Calculated properties

Task: estimate the MS-PBEl result for Bi substituting for Se (site 1 of 3) in Pt5S5Se3Te2 [P3m1] (1 in 9).
Answer: D(E) averaged from about 0.4 eV below to about 0.4 eV above EF 0.288 states/eV per atom

Q: What does r²SCAN give for Rh_Nb in Cu3Nb2O8 [P-1] (substituted fraction x = 1/4) (remark: not the ground state; doubtful)?
A: The a-axis length is 5.172 Å, the unit-cell parameter b is 5.410 Å, the cell length c is 5.972 Å, the average bond length at the dopant site (6 nearest neighbors) is 1.989 Å and the ΔV_atom/V_atom is -1.903 %.

Q: What does TM give for a neutral Ta vacancy (site 1 of 2) in Ta2WMoSe8 [P1] (24-atom cell, from the pure elements) (remark: doubtful: it includes the strain energy of another functional's geometry)?
A: The defect formation energy is 4.85 eV.

Task: estimate the r²SCAN result for neutral Ga_Ge in Sr4Ga3Ge [Pmm2] (vs. pure elements, 32 atoms/cell).
Answer: defect formation energy 0.63 eV

Task: estimate the r²SCAN+rVV10 result for neutral Nb_Te in Nb3Te2 [I4/mmm] (25-atom host supercell, Te-rich regime) (remark: doubtful: it includes the strain energy of another functional's geometry).
Answer: defect formation energy 3.24 eV

Task: estimate the r²SCAN+D3(BJ) result for Ga3PAs2 [C2/m].
Answer: cell volume per atom 17.9 Å³ per atom

Q: What does HSE give for a free-standing 2D crystal of W2SeTe3 [Pmc2_1] (2 ML)?
A: The theoretical VBM–CBM gap is 1.30 eV.

Q: What does GGA-PBEsol give for neutral V_Ga (site 2 of 2) in AgZn7Ga4 [P-3m1] (vs. pure elements, 48 atoms/cell) (remark: doubtful: the cell may not be fully relaxed)?
A: The defect formation energy is 0.41 eV.

Q: What does rev-vdW-DF2 give for Al_Si in BaIr4Si4 [I4/m] (substituted fraction x = 1/12) (remark: doubtful: it includes the strain energy of another functional's geometry)?
A: The substitution energy is 0.02 eV.

Q: What does GGA-PBEsol give for TaWMo4Al2 [R-3m] (remark: without LO-TO splitting)?
A: The highest-frequency Γ mode without LO–TO splitting is 324 cm⁻¹.

Q: What does PET-OMAD-S (machine-learned potential) give for Ba2Pt2Ga2SnPbGe2 [C2]?
A: The polycrystalline shear wave velocity is 1.838 km s⁻¹ and the Debye temperature from elastic constants is 214.1 K.

Q: What does GGA-PBEsol give for LiGe2As3 [Imm2]?
A: The cell volume per atom is 22.8 Å³ per atom.

Task: estimate the SOGGA11 result for Mn substituting for Cu in CuInTe2 [I-42d] (1 in 10) (remark: doubtful: the moment doesn't fit the electron count, so bands are partly filled on this k-mesh).
Answer: theoretical largest gap near EF 0.326 eV and theoretical E_gap (HOMO-LUMO) 0.000 eV
When undoped CuInTe2 (I-42d) is measured, the band gap is 0.95 eV.

Task: estimate the GGA-PBEsol result for Nb_Zr in Zr4NiCu [I422] (substituted fraction x = 1/16).
Answer: D(E) averaged from about 0.4 eV below to about 0.4 eV above EF 1.136 states/eV per atom

Task: estimate the r²SCAN result for Sc2InSe [R-3m].
Answer: D(E) averaged from about 0.2 eV below to about 0.2 eV above EF 0.531 states/eV per atom and mean Fermi velocity ⟨vF⟩ 4.054 10⁵ m/s

Task: estimate the GGA-PBEsol result for the (100) face of InMnF3 [C2/m] (10.8 Å thick film) (remark: not the ground state).
Answer: ionisation energy 4.21 eV

Q: What does r²SCAN give for neutral V_Pt (site 2 of 3) in Pt2AgSe4 [P2/m] (28-site supercell)?
A: The theoretical E_gap (HOMO-LUMO) is 0.000 eV.

Q: What does r²SCAN give for Ge_Cu in delafossite YCuO2 [R-3m] (substituted fraction x = 1/7) (remark: doubtful: the result may have an error that comes from the set-up or the analysis)?
A: The maximum atom-resolved spin moment is 0.117 μ_B.

Task: estimate the GGA-PBEsol result for Zn substituting for Ga (next to 8 Ga and 4 Mn) in Mn2Ga3 [P4/m] (1 in 18).
Answer: substitution energy -0.08 eV

Task: estimate the HISS result for the (10-11) face of Ag7Cu2 [R-3] (8.3 Å thick film).
Answer: theoretical VBM–CBM gap 0.00 eV

Task: estimate the HISS result for Mg2Zn3SSe4 [R3m].
Answer: theoretical VBM–CBM gap 3.14 eV

Task: estimate the r²SCAN result for Se_Pb in α-plumbic oxide [Pbcn] (substituted fraction x = 1/8).
Answer: a-axis length 5.037 Å, unit-cell parameter b 5.928 Å, cell length c 5.469 Å, average bond length at the dopant site (6 nearest neighbors) 2.052 Å and ΔV_atom/V_atom -0.684 %

Q: What does GGA-PBEsol give for the (110) face of IrPdSi2 [P2_1/m] (8.8 Å thick film)?
A: The surface formation energy is 2.13 J/m2.

Task: estimate the HSE result for Co substituting for S (site 3 of 3) in TiS3 [P21/m] (1 in 24).
Answer: theoretical largest gap near EF 0.562 eV, theoretical E_gap (HOMO-LUMO) 0.562 eV, total magnetization of the cell 1 μ_B and maximum atom-resolved spin moment 1.963 μ_B
As measured, undoped TiS3 (P21/m) has a band gap of 1.07 eV (optical absorption).

Task: estimate the DFT-LDA result for the (111) face of PuRh3 [Pm-3m] (9.1 Å thick film).
Answer: surface formation energy 2.26 J/m2

Q: What does MS0 give for neutral V_Mg (site 1 of 2) in Mg2Y3 [P4/mmm] (40-atom host supercell, Y-rich regime) (remark: doubtful: it includes the strain energy of another functional's geometry)?
A: The defect formation energy is 1.50 eV.

Q: What does DFT-LDA give for Cd substituting for Mg (6-fold site) in CaMg4Rh [Pmma] (1 in 16)?
A: The D(E) averaged from about 0.4 eV below to about 0.4 eV above EF is 0.511 states/eV per atom.

Task: estimate the GGA-PBEsol result for Ba_Rb in RbLaTl2Br6 [R3] (substituted fraction x = 1/4).
Answer: substitution energy 0.44 eV

Q: What does DFT-LDA give for the (100) face of Zr3As2 [Pnma] (10.5 Å thick film)?
A: The D(E) averaged from about 0.2 eV below to about 0.2 eV above EF is 0.918 states/eV per atom.

Task: estimate the optPBE-vdW result for PuOBr [P4/nmm] (remark: doubtful: it includes the strain energy of another functional's geometry).
Answer: formation energy from the elements -2.85 eV/atom
In experiments on it, the formation enthalpy is -872.8 kJ/mol, or -3.015 eV/atom.

Task: estimate the DFT-LDA result for WZnAl2 [I-4m2] (remark: doubtful: it includes the strain energy of another functional's geometry).
Answer: formation energy from the elements -0.11 eV/atom

Task: estimate the r²SCAN+D3(BJ)-ATM result for S substituting for O in LiNbO3-type ZnGeO3 [R3c] (1 in 24).
Answer: theoretical largest gap near EF 1.816 eV and theoretical E_gap (HOMO-LUMO) 1.816 eV